Calculated properties

Q: What does GGA-PBEsol give for Ag4Au2TaNbSe4S4 in Pmm2?
A: The hole effective mass m_h* harmonically averaged over directions is 0.571 m_e, the shear modulus (VRH average) is 15.14 GPa, the VRH-averaged elastic modulus E is 39.06 GPa, the maximum phonon frequency at Γ (simulation cell) is 381.6 cm^-1, the ΔE_mix vs. P-4m2 Ag4Au2TaNbS8 and P-4m2 Ag4Au2TaNbSe8 is -3.619 meV per atom and the isotropic Poisson ratio (VRH) is 0.290.

Q: What does HSE06 hybrid DFT give for Pd3Ni3CuAu2In3 in P-1?
A: The ΔE_mix vs. Pmmm PdNiAuIn and Pmmm PdNiCuIn is 7.250 meV per atom.

Task: estimate the BEEF-vdW result for PdAgO2 in Pmmm (-1% biaxial strain in the (001) plane).
Answer: average DOS within approximately ±0.2 eV of the Fermi level 0.507 states/eV per atom, mean magnitude of the group velocity on the Fermi surface 2.946 10⁵ m/s, energy relative to the unstrained structure 1.364 meV per atom and mean in-plane stress (negative in compression) -1.318 GPa

Q: What does rVV10+U give for Cu2Al2SSe3 in C2, No. 5?
A: The atomic volume is 21.9 Å^3/atom.

Q: What does PBEsol+DMFT give for Mo4Ag in I4/m?
A: The maximum PM-phase persistent d-shell moment is 0.117 μB, the instantaneous d-shell moment (maximum over sites) is 1.762 μB and the mass enhancement m*/m is 1.114.

Task: estimate the BEEF-vdW result for hafnium titanium silicide (HfTiSi) in Ima2, No. 46.
Answer: E_form -0.67 eV per atom

Q: What does G0W0+BSE give for rubidium tantalum fluoride (RbTaF6) in Fm-3m, No. 225 (+2% [111] uniaxial strain)?
A: The binding energy E_bind of the lowest momentum-direct exciton is 4.923 eV, the excitation energy of the lowest-lying bright excitonic state is 7.186 eV and the refractive index at λ = 589 nm from the Bethe–Salpeter equation is 1.324.

Q: What does r2SCAN meta-GGA give for CrAsS4 in C2/m, No. 12?
A: The net magnetic moment μ is 0.44 μB per atom.

Q: What does PET-OMat-S (machine-learned potential) give for B2NP in P-4m2, No. 115 (+2% [001] uniaxial strain)?
A: The atomic volume is 8.9 Å^3/atom.

Task: estimate the r2SCAN+SOC result for Ba4MgZn3Ge4 in I-42m.
Answer: computed energy gap 0.00 eV

Q: What does r2SCAN+rVV10 give for zirconium telluride (ZrTe2) in R-3m, No. 166 (+1.2% [11-20] uniaxial strain)?
A: The average DOS within approximately ±0.2 eV of the Fermi level is 0.203 states/eV per atom and the mean magnitude of the group velocity on the Fermi surface is 4.246 10⁵ m/s.

Task: estimate the SOGGA result for CaZrIr2 in P4/mmm.
Answer: compression modulus 134 GPa

Q: What does r2SCAN meta-GGA give for MgIn2SeS3 in P1, No. 1 (remark: without LO-TO splitting)?
A: The highest phonon wavenumber at q = 0 (without LO–TO splitting) is 344 cm^-1.

Q: What does r2SCAN meta-GGA give for titanium zirconium nitride (Ti4ZrN4) in I4/m, No. 87 (remark: without LO-TO splitting)?
A: The highest phonon wavenumber at q = 0 (without LO–TO splitting) is 567 cm^-1.

Task: estimate the r2SCAN meta-GGA result for A15 V3Ir in Pm-3n, No. 223.
Answer: atomic volume 13.4 Å^3/atom
When it is measured, the volume is 13.70 Å³/atom (diffraction).

Q: What does r2SCAN meta-GGA give for molybdenum chromium nitride (MoCrN) in P4/nmm, No. 129 (lattice fixed to that of NbCrN)?
A: The lowest q = 0 optical phonon frequency ν_opt (minus sign if imaginary) is 107.4 cm^-1.